Computed values

According to DFT (r2SCAN), Rb₂OsTaO₆ in P6₃mc, No. 186 has a mean atomic volume of 14.5 Å³ per atom.
When Li2PdO2 (Immm) is measured, the volume is 10.41 Å³/atom (diffraction). According to r²SCANh, Li2PdO2 in Immm has a mean atomic volume of 10.2 Å³ per atom.
Measurements on CsSmMnSe3 (Cmcm) find a volume of 31.32 Å³/atom (153 K, diffraction). According to r²SCAN+rVV10, CsSmMnSe₃ in Cmcm, No. 63 has a mean atomic volume of 31.2 Å³ per atom.
According to r²SCAN+U, Li₂FeScO₄ in Imma, No. 74 has a mean atomic volume of 9.7 Å³ per atom.
Measurements on CaTa2O6 (Pnma) find a volume of 12.41 Å³/atom (diffraction). At the DFT (r2SCAN) level, CaTa₂O₆ (calcium metatantalate) in P4/mmm, No. 123 shows a mean atomic volume of 13.4 Å³ per atom.
As measured, ZrCo (Pm-3m) has a volume of 16.29 Å³/atom (diffraction). At the DFT (r2SCAN) level, CsCl-type zirconium cobalt (spin-paired calculation) shows a mean atomic volume of 15.8 Å³ per atom.
At the r²SCAN+U level, Cs2MnF5 in I4mm shows a mean atomic volume of 22.4 Å³ per atom.
At the r²SCAN+rVV10 level, Li2MgSiSe4 in P-42c shows a mean atomic volume of 23.4 Å³ per atom.
At the DFT (r2SCAN) level, FePd₂Te₂ in P2₁/m, No. 11 shows a mean atomic volume of 20.8 Å³ per atom.
According to DFT-PBE, Mg₂(OH)₃Br in R3̄m, No. 166 has a mean atomic volume of 12.0 Å³ per atom.
Measurements on MnF3 (C2/c) find a volume of 12.55 Å³/atom (diffraction). According to r²SCAN+U, MnF₃ (manganese trifluoride) in Fmmm, No. 69 has a mean atomic volume of 15.2 Å³ per atom.
At the DFT (r2SCAN) level, TlTiF4 in P4/mmm shows a mean atomic volume of 16.8 Å³ per atom.
In experiments on Ag2Se (P212121), the volume is 19.80 Å³/atom (diffraction). At the r²SCAN+D4 level, Ag2Se in Cmcm shows a mean atomic volume of 20.7 Å³ per atom.
According to DFT (r2SCAN), BeHPO4·H2O in Cc has a mean atomic volume of 9.4 Å³ per atom.
At the DFT (r2SCAN) level, Mn₂Co₂IrSb in P3̄m1, No. 164 shows a mean atomic volume of 13.7 Å³ per atom.
According to DFT (r2SCAN), BaCo₂S₃ in Cmcm, No. 63 has a mean atomic volume of 22.1 Å³ per atom.
At the DFT (r2SCAN) level, BiPd4Te3 in P-6m2 shows a mean atomic volume of 22.0 Å³ per atom.
At the DFT-PBE level, Cs₂FeF₆ in I4/mmm, No. 139 shows a mean atomic volume of 21.1 Å³ per atom.
At the DFT (r2SCAN) level, BaPdAs₂ in Cmcm, No. 63 shows a mean atomic volume of 28.4 Å³ per atom.
According to DFT (r2SCAN), Hf₃Zr₃N in P31m, No. 157 has a mean atomic volume of 20.2 Å³ per atom.
At the r²SCAN+rVV10 level, K3TaSe5 in P21 (no spin) shows a mean atomic volume of 27.6 Å³ per atom.
At the DFT (r2SCAN) level, NaYHg4O4 in C2/c shows a mean atomic volume of 17.9 Å³ per atom.
At the hybrid DFT (HSE06) level, RbCo₂F₆ in F4̄3m, No. 216 shows a mean atomic volume of 14.2 Å³ per atom.
Experiment gives CsNiCl3 (P63/mmc) a volume of 25.93 Å³/atom (100 K, diffraction). At the hybrid DFT (HSE06) level, CsNiCl₃ (cesium nickel trichloride) in P6₃/mmc, No. 194 shows a mean atomic volume of 27.9 Å³ per atom.
At the DFT (r2SCAN) level, LuMn6Ga2Sn4 in P6/mmm shows a mean atomic volume of 17.9 Å³ per atom.
At the DFT (r2SCAN) level, K₂RhS₂ in Immm, No. 71 shows a mean atomic volume of 24.1 Å³ per atom.
At the DFT (r2SCAN) level, RbPd₂Sb₂ in I4/mmm, No. 139 (spin-paired calculation) shows a mean atomic volume of 28.0 Å³ per atom.
According to r²SCAN+U, Li₂Co₂GeO₅ in P1̄, No. 2 has a mean atomic volume of 9.1 Å³ per atom.
According to r²SCAN+rVV10, RbInSn₂Se₆ in P6₃/mcm, No. 193 has a mean atomic volume of 32.4 Å³ per atom.
According to r²SCAN+rVV10, AgBi₂O₂I₃ in P4/nmm, No. 129 has a mean atomic volume of 25.9 Å³ per atom.
According to r²SCAN+rVV10, Eu₈Bi₄H₂O in I4/mmm, No. 139 has a mean atomic volume of 27.2 Å³ per atom.
According to DFT-PBE, YIn₃Cl₆ in R3, No. 146 has a mean atomic volume of 35.2 Å³ per atom.